First-principles data

| compound | space group | case | observed | theory | remark | result |
|---|---|---|---|---|---|---|
| cubic HfSiO4 (hafnium silicate) | No. 216 | -1.2% uniaxial strain along [110] | unstrained HfSiO4 (phase not stated): electronic permittivity 3.8 | PBEsol | - | lowest optical phonon at the zone centre (negative if imaginary) 31.15 cm⁻¹; mean electronic relative permittivity 2.257; long-wavelength refractive index (mean over directions) 1.502 |
| monoclinic CrPtPdNi | No. 10 | - | - | PBEsol | not the ground state | calculated band gap 0.0 eV |
| RhCuF6 | Cm | - | - | rVV10 | doubtful | volume 12 Å³ per atom |
| monoclinic C4S6 | No. 14 | - | - | TASK | - | hole mass (harmonic mean over directions) 2.644 m_e |
| tetragonal BeZn4S3Se2 | No. 119 | - | - | PET-MAD-S 1.6 (machine-learned potential) | - | elastic constant C44 50.21 GPa; Poisson's ratio (Hill average) 0.280; longitudinal speed of sound in a polycrystal 5.236 km/s; transverse speed of sound in a polycrystal 2.893 km/s; elastic Debye temperature 355.4 K |
| CrVO4-type gallium phosphate | - | on the lattice of AlPO4 | unstrained GaPO4 (P3121): band gap 7.1 eV | evGW0@r2SCAN | - | calculated band gap 7.0 eV |
| triclinic Sc10CoRu | No. 2 | - | - | HSE06 | - | formation energy -0.2 eV per atom |
| V2Cr2C3 | C2/m | - | - | r2SCAN | - | lattice constant a 9.636 Å; lattice constant b 2.896 Å; lattice constant c 5.026 Å; density 5.902 g/cm³; mean distance to the nearest neighbour 1.966 Å; β of the conventional cell 104.0 ° |
| hexagonal FePdS2 | No. 187 | - | - | HSE06 | - | transverse speed of sound in a polycrystal 2.384 km/s; elastic Debye temperature 308.8 K |
| MgPbZn2Se4 | I-42m | - | - | HSE06 | - | mean electron effective mass 0.31 electron masses |
| rhombohedral RbBrCl2 | No. 166 | +2% biaxial strain in the (0001) plane, other dimensions held | - | LDA | - | mean electron effective mass 0.90 electron masses |
| orthorhombic FeAu3F7 | No. 65 | - | - | r2SCAN | - | formation energy -1.3 eV per atom |